DFT results

HgZn2Te3 (space group I-4m2)
functional: Stillinger-Weber (force field)
Voigt–Reuss–Hill shear modulus: 17.69 GPa
Hill-averaged Young's modulus: 47.31 GPa
elastic stiffness coefficient c11: 77.22 GPa
elastic stiffness coefficient c12: 31.35 GPa
elastic stiffness coefficient c13: 37.99 GPa
elastic stiffness coefficient c33: 66.25 GPa

ordered AlAs₀.₅P₀.₅ (space group No. 166)
functional: PBE
formation energy per atom: -0.3 eV/atom

zinc-blende BP (space group F-43m), +3% biaxial strain in the (001) plane
functional: PBE
calculated Eg: 0.6 eV
observed: unstrained BP (F-43m): band gap 2.0 eV (300 K)

antifluorite disodium oxide, external pressure of 10 GPa
functional: PBEsol
remark: doubtful
reciprocal of the direction-averaged inverse hole effective mass: 5.473 m₀

C15 SrAl₂
functional: vdW-DF2
near-Fermi-level density of states (DOS, window half-width ≈ 0.2 eV): 0.485 states/eV per atom

fergusonite YNbO4 (space group C2/c)
functional: LDA
formation energy per atom: -3.6 eV/atom

ullmannite-type PdSbS (space group P213)
functional: PBEsol
bulk modulus: 106 GPa

LiAg2Al (space group Fm-3m)
functional: LAK
cell volume per atom: 17 A^3/atom
observed: volume 15.74 Å³/atom (diffraction)

rutile rhodium dioxide
functional: PBEsol
lowest optical phonon frequency at Γ (imaginary shown as negative): 148.3 cm⁻¹

PdTi intermetallic (space group No. 123), constrained to the PdCd lattice
functional: PBEsol
elastic stiffness coefficient c44: 54.31 GPa
spin polarization P close to the Fermi level: 3.27 %

Cu2O (space group Pn-3m), +1% biaxial strain in the (001) plane
functional: MS2
calculated smallest direct gap: 0.666 eV
observed: unstrained Cu2O (Pn-3m): band gap 2.2 eV (0 K)

CuScO2 (space group R-3m)
functional: PET-OMAD-S (machine-learned potential)
cell volume per atom: 11 A^3/atom
observed: CuScO2 (P63/mmc): volume 12.79 Å³/atom (250 K, diffraction)